Computed values

| crystal | symmetry | system | measured | method | remark | result |
|---|---|---|---|---|---|---|
| zinc tungstate | P2/c, No. 13 | Si_Zn, 1/4 substitution | - | HSE06 | - | computed widest gap near the Fermi level 2.785 eV; computed gap between filled and empty levels 1.313 eV; net spin moment of the cell 2 μB; largest spin moment on one atom 0.469 μB |
| Mg2Hg2Pb3GeAs8 | C2, No. 5 | - | - | PET-OMat-S (machine-learned potential) | - | bulk modulus 44 GPa |
| Co-Cu-Ni compound Co10CuNi | Cm, No. 8 | - | - | rSCAN | doubtful: it includes the strain energy of another functional's geometry | energy of formation 0.03 eV/atom |
| Cs6Pt3CP5 | P1, No. 1 | middle pair | - | B3LYP | - | computed widest gap near the Fermi level 1.585 eV; computed gap between filled and empty levels 1.585 eV |
| Cr3N2 | R-3c | neutral Cr vacancy, 40-atom cell | - | MS1 | doubtful | largest spin moment on one atom 1.957 μB |
| NbMoWCrN2 | P4mm, No. 99 | - | - | SCAN+rVV10 | - | density of states within about 0.4 eV of the Fermi level 0.319 states/eV per atom; spin polarisation near the Fermi level 4.62 %; largest spin moment on one atom 2.093 μB |
| MgTi4O8 (magnesium titanium oxide) | F-43m, No. 216 | (001) surface plane, 4.2 Å thick layer | - | r²SCAN | - | work function 3.15 eV |
| MgZn6O7 (magnesium zinc oxide) | Cm, No. 8 | Ga_Zn (site 3 of 6), 1/18 substitution | - | r2SCAN+D3(BJ) | - | computed widest gap near the Fermi level 1.423 eV; computed gap between filled and empty levels 0.000 eV |
| Mn5Si3-type Zr5Si3 | P63/mcm | In substituting for Si, 1 in 12 | - | HSE06 | - | substitution energy 1.84 eV |
| Zr-Ir-Sn compound Zr6IrSn2 | P-62m, No. 189 | In_Sn, 1/6 substitution | - | LDA | - | density of states within about 0.4 eV of the Fermi level 1.039 states/eV per atom |
| titanium dioxide-II | - | Co_Ti, with 12.5% cobalt | TiO2 (Pbcn): band gap = 3.18 eV (powder, nanostructure, valence-loss EELS and UV-VIS diffuse reflectance) | r²SCAN | doubtful: the run may have ended in a false, metastable or unconverged electronic or spin state | computed widest gap near the Fermi level 1.018 eV; computed gap between filled and empty levels 0.647 eV |
| Ba-Mg-Au compound BaMg2Au | Cmcm, No. 63 | - | a = 4.503, b = 11.839, c = 8.388 Å (single crystal, single-crystal X-ray diffraction, on the paper's own axes) | r²SCAN | - | lattice constant a 4.506 Å; lattice constant b 11.99 Å; lattice constant c 8.434 Å; density 5.583 g/cm³; mean distance to the nearest neighbour 2.958 Å; shortest distance between two atoms 2.838 Å |
| WMoGe2Si2 | P4/mmm | (110) surface, 9.2 Å film | - | PBEsol+DMFT | - | largest lasting moment of a d shell in the paramagnet 0.184 μB; largest instantaneous moment of a d shell 1.785 μB; mass enhancement of the quasiparticles 1.061 |
| MnFeAs | F-43m | Mo substituting for Mn, 1 in 8 | - | optB86b-vdW | doubtful | density of states within about 0.4 eV of the Fermi level 0.638 states/eV per atom; spin polarisation near the Fermi level 90.58 %; net spin moment of the cell 15 μB; largest spin moment on one atom 2.770 μB |
| La2CoCuC | P4/mmm | neutral Co interstitial, 30-atom cell | - | PBEsol | - | density of states within about 0.4 eV of the Fermi level 0.601 states/eV per atom |
| Te4O9 | R-3, No. 148 | Mg_Te (6-fold site), 1/8 substitution | - | SOGGA11 | doubtful: the moment doesn't fit the electron count, so bands are partly filled on this k-mesh | net spin moment of the cell 1.455 μB; largest spin moment on one atom 0.138 μB |